First-principles data

Compound; Symmetry; System; Functional; Remark; Result; observed
Mg3Ir2ZnSi2; P3m1; -; MS-PBEl; -; calculated band gap 0.00 eV; -
ordered RbBr0.5I0.5; R-3m, No. 166; -; RS-DDH; -; calculated band gap 6.24 eV; -
L12 NbAl3; -; -; DFT (LDA); -; calculated band gap 0.00 eV; NbAl3 (phase not stated): band gap = 0 eV (metallic, no gap)
Na2SrSiO4; I-42m, No. 121; -; DFT-PBEsol; -; "average ε∞ 2.954; long-wavelength refractive index n∞ averaged over polarisation directions 1.719; birefringence n∥ − n⊥ relative to the optic axis 0.060"; -
HfSiO4; I4_1/amd, No. 141; -; DFT-PBEsol; -; mean atomic volume 10.8 Å³ per atom; volume = 10.73 Å³/atom (diffraction)
Pt2Mo-type MoNi2; -; (001) in-plane biaxial strain of -4.5%; WC; -; mean atomic volume 11.3 Å³ per atom; -
Zr2Al3; Fdd2, No. 43; -; DFT-HSE06; -; calculated band gap 0.00 eV; -
CdSiF6; R-3, No. 148; using the HgSiF6 cell parameters; DFT-PBEsol; without LO-TO splitting; ω_max(Γ) 688 1/cm; -
Cs2PtCl2Br2; Pmm2, No. 25; (001) in-plane biaxial strain of -2%; PET-OMAD-S (machine-learned potential); without LO-TO splitting; ω_max(Γ) 314 1/cm; -
rutile VO2; -; (110) in-plane biaxial strain of +1.5%; DFT-PBEsol; -; net spin moment 0.33 μ_B/atom; -
Co2Si; Fm-3m; -; DFT-r2SCAN; without LO-TO splitting; ω_max(Γ) 432 1/cm; -
HfScZn2; Fm-3m, No. 225; -; DFT-r2SCAN; -; E_form -0.29 eV atom⁻¹; -
CuVO3; Cmcm, No. 63; -; DFT-r2SCAN; -; lowest ω_opt(Γ) (< 0 if imaginary) -101.2 1/cm; -
Ag2HgGeTe4; I-42m; +1.5% biaxial strain in the (100) plane, other dimensions held; DFT-r2SCAN; -; "average nearest-neighbor distance 2.718 Å; shortest bond length from Ag to its first coordination sphere 2.797 Å; distance from Ag to its farthest first-shell neighbor 2.797 Å"; -
LaPtGe3; I4mm, No. 107; uniaxial strain ε = -1.5% along [001]; DFT-HSE06; without LO-TO splitting; ω_max(Γ) 245 1/cm; -
Ca2LaTaO6; R-3, No. 148; -; DFT-PBEsol; -; "elastic tensor component C13 74.49 GPa; elastic tensor component C33 193.1 GPa; elastic tensor component C44 58.67 GPa; Hill-averaged Poisson ratio 0.295; longitudinal wave velocity of the polycrystalline aggregate 6.120 km s⁻¹; aggregate shear-wave velocity VS 3.301 km s⁻¹"; -
TaPt5; Cmmm, No. 65; under an applied pressure of 4 GPa; DFT-PBEsol; -; near-Fermi-level density of states (DOS, window half-width ≈ 0.2 eV) 0.727 states/eV per atom; -
Ag2HgI4; P-42m; -; DFT-r2SCAN; -; calculated band gap 1.44 eV; Ag2HgI4 (I-4): band gap = 2.45 eV (nanostructure, diffuse reflectance)
ordered TaW0.5Mo0.5N2; Pmm2, No. 25; -; DFT-PBEsol; -; "near-Fermi-level density of states (DOS, window half-width ≈ 0.2 eV) 0.384 states/eV per atom; G_VRH 190.2 GPa; E_VRH 488.1 GPa; Hill-averaged Poisson ratio 0.283; longitudinal wave velocity of the polycrystalline aggregate 6.688 km s⁻¹; aggregate shear-wave velocity VS 3.678 km s⁻¹"; -
Sc2ZnGeN4; I-4, No. 82; (110) in-plane biaxial strain of +1.6%; DFT-PBEsol; -; mean atomic volume 12.9 Å³ per atom; -
LaPdCuZn; R3m, No. 160; -; DFT-HSE06; -; E_form -0.57 eV atom⁻¹; -
ordered Mg0.4Cd0.2Zn0.4Se; R3m, No. 160; (0001) in-plane biaxial strain of +0.5%; DFT-r2SCAN; -; low-frequency dielectric constant 8.6; -
CaMgAl; Imma, No. 74; -; DFT-HSE06; -; E_form -0.19 eV atom⁻¹; -
TeSe3O8; Ama2, No. 40; -; r2SCAN+D3(BJ); -; maximum zone-centre phonon frequency ω_max of the modelled cell 910.2 1/cm; -
ordered Ga0.8Al0.2P0.4As0.6; R3m, No. 160; (0001) in-plane biaxial strain of +3%; DFT-r2SCAN; -; mean atomic volume 22.8 Å³ per atom; -
AgCuCdSiS4; I-4; -; DFT-r2SCAN; doubtful; low-frequency dielectric constant 9.5; -
Al2Se5; I4/m, No. 87; uniaxial strain ε = +1% along [100]; DFT-r2SCAN; -; "strain energy 0.378 meV per atom; σ (uniaxial, tension positive) 0.473 GPa"; -
TbRu2B2; I4/mmm, No. 139; -1.5% strain along the [110] axis, no transverse cell relaxation; DFT-r2SCAN; -; net spin moment 1.24 μ_B/atom; -
ordered In0.5Ga0.5S0.5Se0.5; Cm, No. 8; (001) in-plane biaxial strain of -1.5%; HSE06+D3(BJ); -; calculated minimum direct band gap 2.510 eV; -
IrCu2Zn; I4/mmm, No. 139; using the IrRh2Zn cell parameters; DFT-PBEsol; -; calculated band gap 0.00 eV; -
β-GaN; -; under +2.4% shear between [110] and [001]; GFN1-xTB (tight binding); -; "strain energy 1.623 meV per atom; σ_shear 1.671 GPa"; -
ordered Zn0.5Cd0.5Se; Cm, No. 8; -; sX-LDA; -; mean atomic volume 25.2 Å³ per atom; -